Calculated properties

Task: estimate the r²SCAN result for ordered ZnGeP0.5As1.5 (No. 1) (chemically ordered, C2).
Answer: volume per atom 21.8 Å³/atom

Q: What does B3PW91 give for Cu2BiSbS2Cl4 (No. 38)?
A: The threshold energy for strong absorption (10 per micrometer) is 2.639 eV, the R at 589 nm is 23.58 %, the 589 nm refractive index is 2.881, the extinction coefficient at 589 nm is 0.130, the 193 nm refractive index is 2.899 and the extinction coefficient at 193 nm is 1.851.

Q: What does r²SCAN give for AgIrCu2Al2 (No. 42) (keeping the RuIrCu2Al2 lattice)?
A: The mean nearest-neighbour distance is 2.441 Å and the average Ag-site bond length (13 nearest neighbors) is 2.780 Å.

Task: estimate the MACE-MPA-0 (machine-learned potential) result for dreyerite (BiVO4).
Answer: volume per atom 14.8 Å³/atom
In the lab, it shows a volume of 14.63 Å³/atom (diffraction).

Q: What does HSE06+D3(BJ) give for AsOF (No. 4)?
A: The volume per atom is 17.0 Å³/atom.

Task: estimate the PBEsol result for ordered Sb2.5P3As0.5Ga (No. 160).
Answer: enthalpy of formation 0.13 eV per atom

Q: What does r²SCAN give for Pb3Cu2O5 (Immm)?
A: The near-Fermi-level density of states (DOS, window half-width ≈ 0.2 eV) is 0.230 states/eV per atom.

Q: What does PBEsol+DMFT give for ScCr2Si2 (No. 139) (keeping the SmCr2Si2 lattice)?
A: The calculated band gap is 0.00 eV.

Task: estimate the LDA result for PtPd5As (P4/mmm).
Answer: volume per atom 15.0 Å³/atom

Q: What does r²SCAN give for NbCuAl (No. 74)?
A: The enthalpy of formation is -0.37 eV per atom.

Q: What does revTPSS give for ScAgNiGa (No. 186)?
A: The calculated band gap is 0.00 eV.

Task: estimate the r²SCAN result for Ta5C4N (No. 166) (remark: doubtful: two programs disagree under PBEsol).
Answer: cell parameter along the c axis 38.62 Å

Q: What does B1WC give for Hg2TlAlCl4 (Cm)?
A: The calculated smallest direct gap is 2.443 eV.

Task: estimate the QSGW result for Sr2HfPbO6 (No. 146).
Answer: calculated band gap 5.24 eV

Task: estimate the PBEsol result for ordered Sc0.2In0.6Al0.2N (No. 44) (biaxial ε∥ = +1%, (001) plane).
Answer: volume per atom 14.2 Å³/atom

Task: estimate the PBEsol result for La3Zn2Hg4 (No. 12).
Answer: enthalpy of formation -0.52 eV per atom